Simulation summary

EAM (force field) run on Co3Ta4 (space group P6/mmm) finished: elastic constant C44 = 20.41 GPa, Poisson's ratio (Hill average) = 0.369, longitudinal speed of sound in a polycrystal = 3.873 km/s, transverse speed of sound in a polycrystal = 1.766 km/s, elastic Debye temperature = 240.2 K
SevenNet-0 (machine-learned potential) run on BaMnSb (space group P4/nmm) (remark: not the ground state) finished: elastic constant C44 = 13.53 GPa, Poisson's ratio (Hill average) = 0.309, longitudinal speed of sound in a polycrystal = 3.081 km/s, transverse speed of sound in a polycrystal = 1.620 km/s, elastic Debye temperature = 172.6 K
PBEsol run on CsF3O3Rb2W (space group R3) finished: elastic constant C44 = 16.96 GPa, highest zone-centre vibration of the computed cell = 897.9 cm⁻¹, energy of mixing from Rb3WO3F3 and Cs3WO3F3 in the R3 structure = -7.420 meV/atom, Poisson's ratio (Hill average) = 0.322, longitudinal speed of sound in a polycrystal = 3.203 km/s, transverse speed of sound in a polycrystal = 1.641 km/s
PBEsol run on B2 YZn (space group Pm-3m) finished: elastic constant C44 = 47.06 GPa, Poisson's ratio (Hill average) = 0.277, longitudinal speed of sound in a polycrystal = 4.381 km/s, transverse speed of sound in a polycrystal = 2.434 km/s, elastic Debye temperature = 288.8 K [experimental value: C44 47.3 GPa (single crystal, single-crystal measurement), Debye temperature 306.8 K (single crystal, from elastic constants, single-crystal elastic constants)]